Simulation summary

formula & space group & system & functional & calculated band gap [eV] & measured \\
\hline
V3NbN4 & Pm-3m & - & DFT-LDA & 0.00 & - \\
CsCl-type LuHg & Pm-3m & - & SCAN & 0.00 & - \\
cubic boron nitride (BN) & F-43m & +2% (110) biaxial strain & HSE06@PBE & 5.67 & unstrained BN (cubic (c-BN), F-43m): band gap = 6.35 eV \\
orthorhombic CdHgSeTe & Pmm2 & in the unit cell of HgZnSeTe & TASK & 0.86 & - \\
cubic boron arsenide & F-43m & under 6 GPa & r2SCAN meta-GGA & 1.34 & BAs (cubic (zinc blende), F-43m) at ambient pressure: band gap = 1.82 eV (single crystal, 300 K, UV-visible absorption) \\
beta-nickel monoaluminide & - & under 2.5 GPa & r2SCAN meta-GGA & 0.00 & NiAl (CsCl structure, Pm-3m) at ambient pressure: band gap = 0 eV (metallic, no gap) \\
antifluorite rubidium sulfide & Fm-3m & - & revPBE & 2.25 & - \\
AlB2-type zirconium diboride & - & +1.6% axial strain along [11-20] at fixed cross-section & DFT (PBE) & 0.00 & - \\